Calculated properties

Compound, Symmetry, System, Theory, Remark, Result
Cs3Pt2Au2Ga, Pmmn, -, r2SCAN meta-GGA, -, V/N 32.4 Å3/atom
tetragonal U-Au-Zn compound UAu2Zn2, "I4/mmm, no. 139", -, DFT (PBE), -, net magnetic moment μ 0.00 μB/atom
tetragonal rubidium copper manganese chloride (Rb2CuMnCl6), "P42/mnm, no. 136", -, DFT (PBE), -, net magnetic moment μ 0.40 μB/atom
monoclinic NbSe2Cl2, "C2/m, no. 12", "gap: HSE06, wavelength: 589, thickness: 500", "r2SCAN+rVV10 with independent particles and HSE06's gap, where absorption reaches 1 per μm", "by direct transitions alone, 0.30 eV above the indirect gap", E(α = 1 μm⁻¹) 1.82 eV
monoclinic Bi2O(SO4)2, "C2, no. 5", -, DFT (PBE), -, crystallographic density Dx 4.92 g/cm3; energy above the convex hull of competing phases 21 meV/atom; cohesive energy Ec 4.35 eV per atom
CaCo2O4, Pmmn, -, "a learned potential, Reuss's bound at 300 K, on a structure that the potential relaxed and DFT didn't", -, Reuss bulk modulus at room temperature from a machine-learning interatomic potential 158 GPa
MgCuBe, Imma, -, DFT (PBE), -, formation energy from the elements -0.09 eV per atom
orthorhombic MoTeS, "Pmma, no. 51", -, "a Pourbaix diagram (r2SCAN+D4, with tabulated energies of ions and oxides)", -, "fraction of atoms, not counting oxygen and hydrogen, that pass into solution or the gas phase at pH 0 and a potential of 0 V 67 %; volume of oxygen-bearing solid decomposition products relative to the original volume at 0 V and pH 0 0.0"